| formula | symmetry | system | functional | remark | result | experimental value |
|---|---|---|---|---|---|---|
| KSnSb (potassium tin antimonide) | P63mc | - | PET-OMAD-S+D3(BJ) (machine-learned potential) | - | formation energy from the elements -0.35 eV atom⁻¹ | - |
| L21 InNi2Zr | - | - | PET-OMAD-S (machine-learned potential) | - | V/N 15.1 A^3/atom | - |
| dihafnium silicide | I4/mcm | on the lattice of Ta2Si | PBEsol | - | ρλ figure of merit for c-axis transport 11.85 10⁻¹⁶ Ω m² | - |
| breithauptite (nickel antimonide) | P63/mmc | at 15 GPa | PBEsol | doubtful | average Fermi velocity 6.966 10⁵ m/s | - |
| CsCl-type CaPd | - | - | PBE | doubtful | average Fermi velocity 4.822 10⁵ m/s | - |
| CsCl-type TlCa | - | - | PBEsol | - | density of states within about 0.2 eV of the Fermi energy 0.471 states/eV per atom; average Fermi velocity 9.315 10⁵ m/s; Voigt–Reuss–Hill shear modulus 21.85 GPa; VRH Young's modulus 54.89 GPa; C11 53.45 GPa; C12 29.52 GPa | - |
| delafossite copper gallium oxide | - | -1.2% biaxial strain in the (0001) plane | PBEsol | doubtful | lattice thermal conductivity κL along c at 300 K 46.83 W/(m K); isotropic average of the lattice thermal conductivity tensor at 300 K in the absence of isotopic disorder 32.21 W/(m K) | - |
| ZnIn2 intermetallic | Fm-3m | on the lattice of AuIn2 | r2SCAN | - | room-temperature resistivity 9.0 uOhm cm | - |
| tungsten | Im-3m | - | PBEsol | - | density of states within about 0.4 eV of the Fermi energy 0.474 states/eV per atom; direction-averaged Drude plasma frequency 7.790 eV; directionally averaged resistivity–mean free path product 7.885 10⁻¹⁶ Ω m² | plasma energy = 6.2 eV (295 K, Drude fit); W (Im-3m): product of resistivity and mean free path = 10.1 10⁻¹⁶ Ω m² (film, by Fuchs' model, Fuchs-Sondheimer fit of resistivity against thickness) |
| fcc iridium | - | +2.25% shear strain between [001] and [110] | r2SCAN | - | density of states within about 0.2 eV of the Fermi energy 0.877 states/eV per atom; average Fermi velocity 8.127 10⁵ m/s; direction-averaged Drude plasma frequency 10.84 eV; directionally averaged resistivity–mean free path product 3.700 10⁻¹⁶ Ω m²; strain energy per atom 6.248 meV atom⁻¹; shear stress σs 6.270 GPa | Ir (Fm-3m): product of resistivity and mean free path = 3.8 10⁻¹⁶ Ω m² (film, 295 K, by Fuchs' model, Fuchs-Sondheimer fit of resistivity against thickness) |
| MgGeN2 | P3m1 | +3% biaxial strain in the (0001) plane | PET-OMAD-S (machine-learned potential) | - | V/N 12.5 A^3/atom | - |
| rock-salt PbTe | Fm-3m | at 2 GPa | PBEsol | without LO-TO splitting | highest Γ-point phonon frequency 59 cm⁻¹ | PbTe (rock salt, Fm-3m) at ambient pressure: highest zone-centre phonon = 18 cm⁻¹ (5 K, optical spectroscopy) |